DFT results

## ZrSiO4 in Pmmm
GGA-PBEsol results
mean atomic volume: 10.5 Å³/atom
experiment: ZrSiO4 (I41/amd): volume 10.90 Å³/atom (diffraction)